Q: What does WC give for the (0 1 0) facet of Cs4FN in C2/m (6.8 Å film) (remark: doubtful: it includes the strain energy of another functional's geometry)?
A: The surface energy per unit area is 0.12 J/m2.

Task: estimate the DFT (PBE) result for a sheet of HfS3.
Answer: CBM depth below vacuum 4.82 eV

Q: What does Stillinger-Weber (force field) give for CdS4TeZn4 in Cm?
A: The volume is 22.6 Å³/atom.

Experiment gives AsCuEu (P63/mmc) an ordered moment of 6.95 μB (for Eu, at 1.5 K, by neutron diffraction, on a powder).
Q: What does DFT-LDA give for AsCuEu in P6_3/mmc?
A: The largest local magnetic moment (spin contribution) is 6.547 Bohr magnetons.

Q: What does PET-OMat-S (machine-learned potential) give for NbO5Ta in Cm?
A: The volume is 14.4 Å³/atom.

Q: What does PET-OMAD-S (machine-learned potential) give for NbSi2Ti in Cmmm?
A: The arithmetic mean of the Voigt and Reuss shear moduli is 57.59 GPa, the Young's modulus E in the Hill approximation is 152.8 GPa, the polycrystalline Poisson's ratio ν (Hill average) is 0.327, the longitudinal acoustic velocity (polycrystalline average) is 6.399 km s⁻¹, the S-wave velocity of the polycrystalline material is 3.247 km s⁻¹ and the Debye temperature (elastic) is 439.7 K.

In experiments on ClFeO (Pmmn), the volume is 16.47 Å³/atom (diffraction).
Q: What does rev-vdW-DF2 give for ClFeO in Pmmn (remark: not the ground state)?
A: The volume is 15.7 Å³/atom.

Q: What does MACE-MPA-0 (machine-learned potential) give for Mg3SiGe2N3P3 in P31m?
A: The Debye temperature (elastic) is 468.5 K.

Q: What does DFT-LDA give for the (11-20) surface of InGaTe2 in R-3m (4.2 Å film)?
A: The ionization potential is 5.36 eV.

Q: What does DFT (PBE) give for the (11-20) facet of AuBiCuSn in P3m1 (6.7 Å film)?
A: The mean nearest-neighbor separation is 2.706 Å, the slab thickness between the outermost nuclei is 4.719 Å and the min. internuclear distance is 2.637 Å.

Task: estimate the rev-vdW-DF2 result for a neutral vacancy on the lead sublattice in PbSeSnTe in R3m (28-atom cell).
Answer: computed maximum gap around the Fermi energy 0.510 eV and computed energy of the lowest unoccupied state relative to the highest occupied state 0.000 eV

Task: estimate the DFT (PBEsol) result for the (0001) facet of hcp Co (15.9 Å film).
Answer: net magnetic moment μ 1.66 μB per atom